BaBi₂O₆ [P3̄1m, No. 162] by vdW-DF-cx => V/N 17.5 Å³/atom
AlHfNi [Pnma, No. 62] by DFT-r2SCAN => net magnetization 0.00 μB per atom
BaC₂Nb₄Si₄Th [P4/mmm, No. 123] by DFT-r2SCAN => density 6.69 g/cm^3, E_compound − E_competing phases 114 meV/atom, crystal binding energy relative to isolated atoms 6.19 eV per atom, D(EF) 0.44 per eV per atom
BFHO₄V [P2₁2₁2₁, No. 19] by r2SCAN+U+rVV10 => density 2.96 g/cm^3, E_compound − E_competing phases 62 meV/atom
Sb₂Ta₅W [P4/mmm, No. 123] by DFT-r2SCAN => shear modulus 84 GPa, Young's modulus 220 GPa
O₇TeZr₂ [P2₁/c, No. 14] by DFT-r2SCAN => net magnetization 0.00 μB per atom
Al₂Ca₃O₁₂Si₃ [Ia3̄d, No. 230] by DFT-r2SCAN => density 3.61 g/cm^3, E_compound − E_competing phases -28 meV/atom, crystal binding energy relative to isolated atoms 6.38 eV per atom; vs observed: density 3.594 g/cm³ (grossularite, printed as specific gravity)
RbGa3O5 [R-3c] by derived from the study of a defect (r2SCAN, against HSE06's band edges), and from the study of self-trapping (r2SCAN, with the carrier's self-interaction removed) => energy cost of replacing a hole with a proton -1.30 eV
(0001)-oriented Ba₂Cs₂P₄Zn₃ surface [P3̄m1, No. 164] by DFT-r2SCAN => surface formation energy 0.24 J/m^2
VFe4Co3 [R-3m], dilute Cu solute by DFT-r2SCAN => dissolution energy of copper 0.06 eV, dissolution energy of copper at saturation 0.06 eV, Cu solute misfit volume ΔV -2.7 Å3, heat of solution at saturation minus that from the element 0.00 eV
Co₃NbSi₃Ta₂ [Imm2, No. 44] by DFT-r2SCAN => V/N 14.6 Å³/atom
L21 InMnNi₂ by DFT-r2SCAN => V/N 13.7 Å³/atom; vs observed: volume 14.01 Å³/atom (diffraction)
Cu2ZnSiSeS3 [Cm] by DFT-r2SCAN => net magnetization 0.00 μB per atom
Lu8Zr7N6 [P-31m] by DFT-r2SCAN => incompressibility 112 GPa
Cu₃HgNa₇P₄ [P1, No. 1] by DFT-r2SCAN => incompressibility 31 GPa
Ba₂O₆PtTi [Fm3̄m, No. 225] by r2SCAN+rVV10 => net magnetization 0.00 μB per atom
zeta-Cu₁₀Sb₃ by DFT-r2SCAN => net magnetization 0.00 μB per atom
SrFeO₄ (strontium ferrate(VI)) [Pnma, No. 62] by DFT-r2SCAN => net magnetization 0.00 μB per atom
LuTa4Re3Os2 [P4/mmm] by DFT-r2SCAN => incompressibility 258 GPa
CsNa₂P₁₁ [R32, No. 155], start: r²SCAN by G₀W₀@r2SCAN => minimum over k of Ec(k) − Ev(k) in r2SCAN-based G0W0 3.38 eV, r2SCAN-based G0W0 direct–fundamental gap difference 0.19 eV
(0001)-oriented K₂Sr₈Te₉ surface [R3̄m, No. 166] by HSE06, as a correction to r2SCAN+rVV10 => IP (HSE06, most stable facet) 1.59 eV, electron affinity (EA) from the HSE06 hybrid functional -0.89 eV
(001)-oriented Ir₂S₂SnTe surface [P2₁, No. 4] by RPBE => C adsorption energy (RPBE) 3.37 eV
CaCu₂O₄ [Ccce, No. 68] by DFT-PBEsol => net magnetization 0.00 μB per atom
double perovskite BiBr₆Cs₂Na by r2SCAN+rVV10 => density 4.46 g/cm^3, E_compound − E_competing phases 8 meV/atom, crystal binding energy relative to isolated atoms 2.97 eV per atom
Li2VO3(OH) [P21] by r2SCAN+rVV10 => V/N 10.5 Å³/atom
As2O3 [Pccn] by r2SCAN+rVV10 => net magnetization 0.00 μB per atom
SeTa₂ [P4/nmm, No. 129], scheme: MBD-FI, parts: layers by HSE06 without dispersion (on r2SCAN+D4's structures) => E_exf (HSE06, no dispersion) 1.7 meV/Å^2
CsGa₄Si₈Sn₂Zr₁₄ [Immm, No. 71] by DFT-r2SCAN => density 6.10 g/cm^3, crystal binding energy relative to isolated atoms 5.49 eV per atom, D(EF) 0.496 per eV per atom
Ta₂O₅ (tantalum(V) oxide) [C2/m, No. 12], (010) surface plane by DFT-r2SCAN => surface formation energy 0.92 J/m^2
VO₂F (vanadium dioxyfluoride) [P2₁/c, No. 14] by r2SCAN+rVV10 => shear modulus 28 GPa, Young's modulus 57 GPa
(110)-oriented SiTiZr surface [I4/mmm, No. 139] by DFT-PBEsol => work function φ 3.46 eV
Bi₁₂O₂₀Sb [I23, No. 197] by r2SCAN+rVV10 => formation energy per atom -1.33 eV per atom